Calculated properties

NaTaSeS (space group P-6m2) by PBE (remark: doubtful: it includes the strain energy of another functional's geometry) => E_f -1.0 eV per atom
trigonal Cd₃Be₃SSe₅ (space group P3m1, #156) by PBE (remark: without LO-TO splitting) => highest optical phonon frequency at Γ 583 cm⁻¹
rhombohedral LiF₂H (space group R-3m, #166), +1% biaxial strain in the (0001) plane by PBE0@PBE => computed E_gap 11.0 eV
orthorhombic Zr₃WRu₂Si₃ (space group Amm2, #38), -1.5% biaxial strain in the (001) plane by PBE => density of states within about 0.2 eV of the Fermi energy 0.371 states/eV per atom, strain-induced change in total energy 7.943 meV/atom, avg. in-plane stress (+ = tension) -5.459 GPa
orthorhombic AgB₄Ge (space group Pmmm, #47) by MACE-MPA-0 (machine-learned potential) => mean atomic volume 11 Å³ per atom
Hf6AlSiC4 (space group P-6m2) by r2SCAN => density of states within about 0.4 eV of the Fermi energy 0.244 states/eV per atom
tetragonal KMgScN₂ (space group P-4m2, #115), +0.8% uniaxial strain along [001] by PBEsol => strain-induced change in total energy 0.260 meV/atom, uniaxial stress (tension positive) 0.533 GPa
GeSi3O8 (space group C2), at 9 GPa by PBEsol => cell length a 6.530 Å, cell length b 6.493 Å, cell length c 6.254 Å, mass density 3.568 g/cc, mean nearest-neighbor separation 1.629 Å, average of the 4 shortest interatomic distances from the Ge site 1.738 Å
tetragonal Sr₂H₂ClBr (space group P4mm, #99), at 16 GPa by PBEsol => mean atomic volume 16 Å³ per atom
tetragonal rubidium tetrafluoroferrate(III) (space group P4/mmm, #123) by PBEsol => magnetization M 0.0 μ_B/atom
titanium dioxide-II, -1.5% biaxial strain in the (100) plane by PBE => mean atomic volume 10 Å³ per atom [experimental value: unstrained TiO2 (P42/mnm): volume = 10.40 Å³/atom (diffraction)]
monoclinic Hf₅Nb₃N₈ (space group P2/m, #10), -1% uniaxial strain along [100] by PBE => maximum first-shell N–neighbour separation r_max 2.351 Å, average strain perpendicular to the loading direction 0.289 %
rhombohedral ZrSi₃C₂Ge₂ (space group R3m, #160) by LDA => E_f 0.1 eV per atom
tetragonal ordered Sn₀.₂₅Si₀.₂₅Ge₀.₅ (space group P-4m2, #115), -3% uniaxial strain along [100] by rSCAN => strain-induced change in total energy 8.976 meV/atom, uniaxial stress (tension positive) -3.940 GPa
tetragonal KMgSb (space group P4/nmm, #129) by r2SCAN+D4 (remark: doubtful) => directionally averaged hole effective mass (harmonic mean) 0.561 m_e
monoclinic CdMnPI (space group Cm, #8), -2% biaxial strain in the (001) plane by LDA => magnetization M 0.0 μ_B/atom
orthorhombic barium nitridoborate (space group P2₁2₁2₁, #19) by PET-OMat-S (machine-learned potential) => E_f -1.1 eV per atom
wurtzite GaP (space group P63mc) by HSE03 => computed E_gap 1.9 eV [experimental value: GaP (P63mc): band gap = 2.19 eV (nanostructure, film, 10 K, photoluminescence excitation)]
BiAsTa₂O₄S₄, free-standing 2D crystal, on the lattice of BiPTa2O4S4 by WC (remark: doubtful) => VBM depth below vacuum 6.2 eV
cubic SrTiO3 (space group Pm-3m), -3% biaxial strain in the (111) plane by PBE => directionally averaged hole effective mass (harmonic mean) 1.140 m_e, strain-induced change in total energy 26.09 meV/atom, avg. in-plane stress (+ = tension) -11.78 GPa
In4AsSb3 (space group Amm2) by PET-MAD-S 1.6 (machine-learned potential) => mean atomic volume 33 Å³ per atom
WMo2SnTe8, sheet by PBE+D3(BJ) => density of states within about 0.2 eV of the Fermi energy 0.445 states/eV per atom
NaLi6BiO6 (space group R-3m) by mBJ (remark: doubtful) => directionally averaged hole effective mass (harmonic mean) 1.380 m_e
monoclinic NaVO₂ (space group C2/m, #12) by r2SCAN => computed E_gap 0.0 eV